crystal	symmetry	case	method	remark	result	lab value
CaNi4O8	R-3m	ε_biax = +1.5% in the (0001) plane	r²SCAN	-	length of lattice vector a 5.742 Å; lattice parameter c 16.52 Å; mass per unit volume 4.253 g/cm³; average nearest-neighbour interatomic distance 1.930 Å; distance from calcium to the closest atom in its first coordination shell 2.368 Å; longest Ca bond length in the first coordination shell 2.368 Å	-
BiGaO3	R3c	-	r²SCAN	-	length of lattice vector a 5.528 Å; lattice parameter c 13.74 Å; mass per unit volume 8.949 g/cm³; average nearest-neighbour interatomic distance 1.998 Å	-
SrB2PtO6	R-3	pressurized to 4 GPa	r²SCAN	-	length of lattice vector a 4.836 Å; lattice parameter c 16.56 Å; mass per unit volume 5.946 g/cm³; average nearest-neighbour interatomic distance 1.544 Å; distance from strontium to the closest atom in its first coordination shell 2.471 Å; longest Sr bond length in the first coordination shell 2.471 Å	-
SiSn	Fmmm	+0.8% biaxial strain in the (010) plane	r²SCAN	-	length of lattice vector a 4.194 Å; b lattice parameter 9.899 Å; lattice parameter c 11.08 Å; mass per unit volume 4.238 g/cm³; average nearest-neighbour interatomic distance 2.531 Å; distance from silicon to the closest atom in its first coordination shell 2.432 Å	-
SbScSe2Te	Cm	-	r2SCAN+D3(BJ)	-	length of lattice vector a 19.66 Å; b lattice parameter 3.965 Å; lattice parameter c 7.188 Å; mass per unit volume 5.385 g/cm³; average nearest-neighbour interatomic distance 2.720 Å; lattice angle β of the conventional cell 95.57 °	-
Ba2AgO3	Immm	-	r²SCAN	-	length of lattice vector a 3.748 Å; b lattice parameter 4.305 Å; lattice parameter c 13.52 Å; mass per unit volume 6.555 g/cm³; average nearest-neighbour interatomic distance 2.303 Å	-
magnesium oxide	-	+1% [111] uniaxial strain	r²SCAN	-	length of lattice vector a 4.205 Å; mass per unit volume 3.601 g/cm³; average nearest-neighbour interatomic distance 2.103 Å; distance from magnesium to the closest atom in its first coordination shell 2.103 Å; longest Mg bond length in the first coordination shell 2.103 Å; mean ε_trans -0.138 %	unstrained MgO (Fm-3m): a = 4.213 Å (300 K, diffraction); unstrained MgO (periclase, Fm-3m): density 3.6 g/cm³ (specific gravity)
RbKLi2Se2	P4mm	ε_biax = -1.5% in the (110) plane	r²SCAN	-	length of lattice vector a 4.534 Å; lattice parameter c 7.292 Å; mass per unit volume 3.283 g/cm³; average nearest-neighbour interatomic distance 2.876 Å; distance from rubidium to the closest atom in its first coordination shell 3.382 Å; longest Rb bond length in the first coordination shell 3.446 Å	-
ordered BeS0.5Se0.5	I-42d	-	r²SCAN	-	length of lattice vector a 5.020 Å; lattice parameter c 10.03 Å; mass per unit volume 3.391 g/cm³; average nearest-neighbour interatomic distance 2.148 Å; distance from beryllium to the closest atom in its first coordination shell 2.122 Å; longest Be bond length in the first coordination shell 2.227 Å	-
MnFe7N2	I4/mmm	-	r²SCAN	not the ground state; doubtful: two programs disagree under PBEsol	length of lattice vector a 5.341 Å; average nearest-neighbour interatomic distance 2.057 Å	-
NiAuIn2	P-3m1	-	r²SCAN	-	length of lattice vector a 4.172 Å; lattice parameter c 5.215 Å; mass per unit volume 10.25 g/cm³; average nearest-neighbour interatomic distance 2.627 Å; average distance from Au to its 8 nearest neighbors 2.783 Å	-
MgScPt	P2_1/m	-	r²SCAN	-	length of lattice vector a 4.329 Å; b lattice parameter 5.595 Å; lattice parameter c 5.097 Å; mass per unit volume 7.853 g/cm³; average nearest-neighbour interatomic distance 2.769 Å; average distance from Mg to its 12 nearest neighbors 2.963 Å	-
chalcopyrite lithium indium telluride	-	ε_biax = +1.6% in the (110) plane	r²SCAN	-	length of lattice vector a 6.504 Å; lattice parameter c 12.88 Å; mass per unit volume 4.598 g/cm³; average nearest-neighbour interatomic distance 2.791 Å; distance from indium to the closest atom in its first coordination shell 2.816 Å; longest In bond length in the first coordination shell 2.823 Å	unstrained LiInTe2 (tetragonal, I-42d): a = 6.419, c = 12.486 Å, density 4.87 g/cm³
V2AuCu	P4mm	-	r²SCAN	-	length of lattice vector a 3.116 Å; lattice parameter c 5.732 Å; mass per unit volume 10.81 g/cm³; average nearest-neighbour interatomic distance 2.581 Å	-
chalcopyrite-type zinc germanium phosphide	-	ε_biax = -1% in the (001) plane	r²SCAN	-	length of lattice vector a 5.392 Å; lattice parameter c 10.82 Å; mass per unit volume 4.220 g/cm³; average nearest-neighbour interatomic distance 2.333 Å; distance from zinc to the closest atom in its first coordination shell 2.348 Å; longest Zn bond length in the first coordination shell 2.348 Å	unstrained ZnGeP2 (chalcopyrite, I-42d): a = 5.47, c = 10.73 Å, density 4.17 g/cm³
ZrTaSe4	C2/m	-	r2SCAN+D3(BJ)	-	length of lattice vector a 6.295 Å; b lattice parameter 3.634 Å; lattice parameter c 12.40 Å; mass per unit volume 6.886 g/cm³; average nearest-neighbour interatomic distance 2.638 Å; average distance from Zr to its 6 nearest neighbors 2.660 Å	-